First-principles data

* cubic InAt [Fm-3m]: HSE unit-cell edge length a 7.118 Å, volumetric mass density 5.981 g/cm³, mean distance to the closest neighbouring atom 3.559 Å
* tetragonal ordered Cs₁.₅Na₀.₅S [P-4m2]: r²SCAN unit-cell edge length a 5.585 Å, cell parameter along the c axis 7.863 Å, volumetric mass density 3.289 g/cm³, mean distance to the closest neighbouring atom 3.389 Å
* K2FeRuO6 [R3m]: r²SCAN unit-cell edge length a 5.222 Å, cell parameter along the c axis 17.24 Å, volumetric mass density 4.052 g/cm³, mean distance to the closest neighbouring atom 2.067 Å, distance from iron to the closest atom in its first coordination shell 1.876 Å, longest Fe–neighbour distance in the first coordination sphere 1.880 Å
* rhombohedral In₇P₂As₃Sb₂ [R3m]: r²SCAN unit-cell edge length a 4.368 Å, cell parameter along the c axis 75.11 Å, volumetric mass density 5.356 g/cm³, mean distance to the closest neighbouring atom 2.636 Å, distance from antimony to the closest atom in its first coordination shell 2.754 Å, longest Sb–neighbour distance in the first coordination sphere 2.833 Å
* Sc2TiZnN [P4/mmm], -1.5% uniaxial strain along [001]: r²SCAN unit-cell edge length a 4.382 Å, cell parameter along the c axis 4.079 Å, volumetric mass density 4.605 g/cm³, mean distance to the closest neighbouring atom 2.291 Å, distance from titanium to the closest atom in its first coordination shell 2.039 Å, longest Ti–neighbour distance in the first coordination sphere 2.039 Å
* orthorhombic Ni₂Pt₄VTa [C222]: r²SCAN unit-cell edge length a 5.354 Å, unit-cell edge length b 7.852 Å, cell parameter along the c axis 5.356 Å, volumetric mass density 16.66 g/cm³, mean distance to the closest neighbouring atom 2.660 Å
* cubic Ni₃S₄ [Fd-3m]: r²SCAN unit-cell edge length a 9.386 Å, volumetric mass density 4.888 g/cm³, mean distance to the closest neighbouring atom 2.196 Å, distance from sulfur to the closest atom in its first coordination shell 2.166 Å, longest S–neighbour distance in the first coordination sphere 2.272 Å; vs experimental value: a = 9.48 Å, density = 4.77 g/cm³ (cubic, 298 K)
* orthorhombic MoNb₂TaS₈ [Pmm2], pressurized to 0.5 GPa: r2SCAN+D3(BJ) unit-cell edge length a 3.287 Å, unit-cell edge length b 12.11 Å, cell parameter along the c axis 5.701 Å, volumetric mass density 5.263 g/cm³, mean distance to the closest neighbouring atom 2.441 Å, distance from sulfur to the closest atom in its first coordination shell 2.424 Å
* Ba5Ga5Sn [P-6m2], +1.2% biaxial strain in the (0001) plane: r²SCAN unit-cell edge length a 6.069 Å, cell parameter along the c axis 10.91 Å, volumetric mass density 5.506 g/cm³, mean distance to the closest neighbouring atom 3.138 Å, distance from barium to the closest atom in its first coordination shell 3.504 Å, longest Ba–neighbour distance in the first coordination sphere 4.472 Å; vs experimental value: unstrained Ba5Ga5Sn (P-6m2): a = 5.995, c = 10.86 Å (diffraction)
* hexagonal SnCu₃ [P6₃/mmc], -1.2% isotropic strain within the (11-20) plane: r²SCAN unit-cell edge length a 5.514 Å, cell parameter along the c axis 4.191 Å, volumetric mass density 9.187 g/cm³, mean distance to the closest neighbouring atom 2.601 Å, distance from copper to the closest atom in its first coordination shell 2.568 Å, longest Cu–neighbour distance in the first coordination sphere 3.041 Å; vs experimental value: unstrained SnCu3 (orthorhombic Cu3Ti type, Pmmn): density = 8.9 g/cm³
* trigonal Mo₃CrC₂N₂ [P3m1]: r²SCAN unit-cell edge length a 2.833 Å, cell parameter along the c axis 11.12 Å, volumetric mass density 8.413 g/cm³, mean distance to the closest neighbouring atom 2.121 Å
* MnP-type WP [Pnma]: r²SCAN unit-cell edge length a 5.736 Å, unit-cell edge length b 3.267 Å, cell parameter along the c axis 6.208 Å, volumetric mass density 12.27 g/cm³, mean distance to the closest neighbouring atom 2.461 Å, closest interatomic contact involving tungsten 2.461 Å; vs experimental value: a = 5.732, b = 3.249, c = 6.225 Å (single crystal, 120 K, single-crystal XRD, on the paper's own axes), density = 12.06 g/cm³ (MnP type, direct density measurement)
* tetragonal Al₃Cu₂Pd [P4/mmm], -1.6% isotropic strain within the (001) plane: r²SCAN unit-cell edge length a 3.001 Å, cell parameter along the c axis 8.883 Å, volumetric mass density 6.527 g/cm³, mean distance to the closest neighbouring atom 2.576 Å, distance from aluminum to the closest atom in its first coordination shell 2.552 Å, longest Al–neighbour distance in the first coordination sphere 3.085 Å
* monoclinic VNbLu₂O₈ [C2]: GGA-PBEsol unit-cell edge length a 7.058 Å, unit-cell edge length b 10.84 Å, cell parameter along the c axis 5.007 Å, volumetric mass density 7.463 g/cm³, mean distance to the closest neighbouring atom 1.876 Å, interaxial angle β in the conventional cell 133.8 °
* tetragonal In₂Ni₃PdZr₂ [P-4m2]: r²SCAN unit-cell edge length a 4.488 Å, cell parameter along the c axis 6.376 Å, volumetric mass density 8.982 g/cm³, mean distance to the closest neighbouring atom 2.734 Å
* Ga5AlP4As2 [Cm]: r²SCAN unit-cell edge length a 17.02 Å, unit-cell edge length b 3.908 Å, cell parameter along the c axis 7.817 Å, volumetric mass density 4.261 g/cm³, mean distance to the closest neighbouring atom 2.376 Å, interaxial angle β in the conventional cell 103.2 °
* Lu2CCl2 [R-3m], -1% uniaxial strain along [1-100]: r2SCAN+D3(BJ) unit-cell edge length a 3.562 Å, cell parameter along the c axis 27.10 Å, volumetric mass density 7.199 g/cm³, mean distance to the closest neighbouring atom 2.529 Å, distance from carbon to the closest atom in its first coordination shell 2.423 Å, longest C–neighbour distance in the first coordination sphere 2.442 Å; vs experimental value: unstrained Lu2CCl2 (3-layer polytype, R-3m): a = 3.602, c = 27.16 Å (X-ray diffraction)
* monoclinic Al₂NiCo₃ [Cm], -1.6% isotropic strain within the (100) plane: r²SCAN unit-cell edge length a 10.79 Å, unit-cell edge length b 2.626 Å, cell parameter along the c axis 5.042 Å, volumetric mass density 6.869 g/cm³, mean distance to the closest neighbouring atom 2.475 Å, distance from nickel to the closest atom in its first coordination shell 2.465 Å
* triclinic C₇H₇NO₃S [P-1], pressurized to 6 GPa: r2SCAN+D3(BJ) unit-cell edge length a 5.735 Å, unit-cell edge length b 7.049 Å, cell parameter along the c axis 7.532 Å, volumetric mass density 2.045 g/cm³, mean distance to the closest neighbouring atom 1.177 Å, distance from nitrogen to the closest atom in its first coordination shell 1.222 Å; vs experimental value: C7H7NO3S (P-1): a = 6.152, b = 7.855, c = 7.994 Å (single crystal, 120 K, single-crystal X-ray diffraction, on the paper's own axes)
* LaZn3Al [I4mm], at 2 GPa: r²SCAN unit-cell edge length a 4.307 Å, cell parameter along the c axis 10.36 Å, volumetric mass density 6.256 g/cm³, mean distance to the closest neighbouring atom 2.665 Å, distance from aluminum to the closest atom in its first coordination shell 2.491 Å, longest Al–neighbour distance in the first coordination sphere 2.549 Å
* orthorhombic Sn₂CoCu₄Ag [Pmm2], +2% isotropic strain within the (010) plane: r²SCAN unit-cell edge length a 4.396 Å, unit-cell edge length b 5.561 Å, cell parameter along the c axis 4.972 Å, volumetric mass density 8.994 g/cm³, mean distance to the closest neighbouring atom 2.631 Å, distance from tin to the closest atom in its first coordination shell 2.705 Å
* cubic SnCa₆SiNF [F-43m]: r²SCAN unit-cell edge length a 9.656 Å, volumetric mass density 3.101 g/cm³, mean distance to the closest neighbouring atom 2.566 Å
* Ta [Pm-3n]: r²SCAN unit-cell edge length a 5.293 Å, volumetric mass density 16.21 g/cm³, mean distance to the closest neighbouring atom 2.725 Å, closest interatomic contact involving tantalum 2.647 Å; vs experimental value: a = 5.295 Å (A15 (beta-W type), 293 K, powder X-ray diffraction); Ta (Im-3m): density = 16600 kg/m³ (at STP)
* triclinic Ga₂Ag₂SSe₃ [P1]: r²SCAN unit-cell edge length a 5.880 Å, unit-cell edge length b 6.007 Å, cell parameter along the c axis 6.842 Å, volumetric mass density 5.428 g/cm³, mean distance to the closest neighbouring atom 2.400 Å